DFT results

According to PET-OMAD-S (machine-learned potential), ZnSn₂PbTe₄ (space group P4mm) (at 8 GPa) has a mean atomic volume of 26.0 Å³/atom. In experiments on unstrained ZnO (P63mc), the volume is 11.90 Å³/atom (293 K, diffraction). According to PET-MAD-S 1.6 (machine-learned potential), rock-salt ZnO (space group Fm-3m) (-0.5% uniaxial strain along [111]) has a mean atomic volume of 9.7 Å³/atom.